Computed values

Formula, Space group, System, Functional, Remark, Result, experiment
gamma AlTi, -, "(100) biaxial strain, ε = +2.4%", GGA-PBEsol, -, "density of states within about 0.2 eV of the Fermi level 0.923 states/eV per atom; mean Fermi velocity 3.673 10⁵ m/s; energy relative to the unstrained cell 12.74 meV/atom; mean in-plane stress, positive in tension 5.194 GPa", -
Sn3C2Ge, I-4m2, "ε_[110] = +2%, uniaxial", GGA-PBEsol, doubtful, density of states within about 0.2 eV of the Fermi level 0.089 states/eV per atom, -
moncheite (PtTe2), -, -, PBE+D3(BJ), -, "density of states within about 0.2 eV of the Fermi level 0.420 states/eV per atom; mean Fermi velocity 5.906 10⁵ m/s; Drude plasma energy (mean over directions) 5.013 eV; Drude plasma energy (in the basal plane) 5.205 eV; Drude plasma energy (along c) 4.607 eV; resistivity times mean free path, ρλ (mean over directions) 15.29 10⁻¹⁶ Ω m²", "plasma energy 3.43 eV (in the basal plane, at 10 K, from infrared reflectivity, on a single crystal), plasma energy 3.43 eV (in the basal plane, 10 K, Drude-Lorentz fit to infrared conductivity)"
ZrOHCl, Pmm2, "(001) biaxial strain, ε = -0.8%", SCAN, -, density of states within about 0.2 eV of the Fermi level 0.512 states/eV per atom; mean Fermi velocity 2.276 10⁵ m/s, -
C54 TiSi2, -, "(001) biaxial strain, ε = -1%", GGA-PBEsol, -, density of states within about 0.2 eV of the Fermi level 0.371 states/eV per atom, -
Si4GeSn3, P2, "+3% uniaxial strain along [010], other dimensions held", vdW-DF, -, density of states within about 0.2 eV of the Fermi level 0.026 states/eV per atom, -
GeSi4C4Sn, P3m1, at 2 GPa, DFT-LDA, doubtful, density of states within about 0.2 eV of the Fermi level 0.194 states/eV per atom, -
Sn2CuAg5, Pm, "(001) biaxial strain, ε = +0.8%", r2SCAN meta-GGA, -, "density of states within about 0.2 eV of the Fermi level 0.266 states/eV per atom; energy relative to the unstrained cell 0.668 meV/atom; mean in-plane stress, positive in tension 0.768 GPa", -
Fe2RuBiO6, R3, "(0001) biaxial strain, ε = +1%", AM05, -, density of states within about 0.2 eV of the Fermi level 0.524 states/eV per atom; spin polarisation near the Fermi level -82.12 %; largest spin moment on one atom 3.368 μB, -
CuAu-ordered Ga2AsSb, P-4m2, on the lattice of In2AsSb, GGA-PBE, -, density of states within about 0.2 eV of the Fermi level 0.458 states/eV per atom, -
CuIr, R-3m, input structure in space group C2/m, WC, doubtful, density of states within about 0.2 eV of the Fermi level 1.103 states/eV per atom, -
GaAuS2, C2/m, -, GGA-PBE, -, density of states within about 0.2 eV of the Fermi level 0.289 states/eV per atom; mean Fermi velocity 5.503 10⁵ m/s, -
Ni3Nb, Pm-3m, -, RPBE, -, density of states within about 0.2 eV of the Fermi level 1.648 states/eV per atom; mean Fermi velocity 1.528 10⁵ m/s; spin polarisation near the Fermi level 38.38 %; largest spin moment on one atom 0.286 μB, -
Li6CSe, P-6m2, -, GGA-PBEsol, -, density of states within about 0.2 eV of the Fermi level 0.105 states/eV per atom, -
Fe5Ti3, Im-3m, -, GGA-PBEsol, -, density of states within about 0.2 eV of the Fermi level 0.669 states/eV per atom; spin polarisation near the Fermi level 38.90 %; largest spin moment on one atom 2.390 μB, -
SnIn3Cu2Ni2, Pmm2, -, GGA-PBE, -, density of states within about 0.2 eV of the Fermi level 0.500 states/eV per atom, -